Calculated properties

Calculations on Al3InP3As (Pm, monoclinic) with DD-RSH-CAM yield a computed smallest direct gap of 2.453 eV. Calculations on RbYIn2F6 (R3) with DD-RSH-CAM yield a computed smallest direct gap of 5.865 eV. Calculations on NbCsO3 (R3m, rhombohedral) with rSCAN yield a computed smallest direct gap of 4.225 eV. Calculations on chalcopyrite CdGeAs2 (I-42d) with mTASK yield a computed smallest direct gap of 0.561 eV. Measurements on it find a band gap of 0.53 eV (0 K). With r²SCAN, we obtain for PbLa2CdO6 (R3, rhombohedral) a computed smallest direct gap of 2.012 eV. With HSE06, we obtain for ZnMgO2 (P-4m2, tetragonal) (at 10 GPa) a computed smallest direct gap of 3.928 eV. In experiments on ZnMgO2 (alloy, P63mc), the band gap is 4.5 eV (film). With evGW@r2SCAN, we obtain for Na2InGaS4 (I-4) a computed smallest direct gap of 4.424 eV. With RS-DDH, we obtain for half-Heusler PtTiGe (F-43m, cubic) (+0.8% biaxial strain in the (001) plane) a computed smallest direct gap of 2.135 eV. With LDA, we obtain for ScLiO2 (I41/amd, tetragonal) a computed smallest direct gap of 3.876 eV. Calculations on PtTiSi (F-43m, cubic) with M11 yield a computed smallest direct gap of 7.359 eV. Calculations on ZnO (-2.25% biaxial strain in the (10-10) plane) with r²SCAN yield a computed smallest direct gap of 1.234 eV. In the lab, unstrained ZnO (wurtzite, P63mc) shows a band gap of 3.37 eV. With HSE06, we obtain for Hg4Pb2Se3S3 (P1, triclinic) (+3% biaxial strain in the (001) plane, other dimensions held) a computed smallest direct gap of 1.987 eV. Calculations on HfSiO4 (P-421m) with HLE17 yield a computed smallest direct gap of 3.647 eV. With HSE06, we obtain for HgCuAuGeS4 (I-4, tetragonal) a computed smallest direct gap of 0.731 eV and a hole effective mass mh* harmonically averaged over directions of 0.270 m_0. Calculations on ThO2 (Fm-3m, cubic) (at 12 GPa) with SCAN yield a computed smallest direct gap of 5.017 eV. When ThO2 (Fm-3m) at ambient pressure is measured, the band gap is 5.5 eV (approximate). With optB86b-vdW, we obtain for AlGa3PAs3 (Pmm2, orthorhombic) (+3% biaxial strain in the (001) plane) a computed smallest direct gap of 0.462 eV.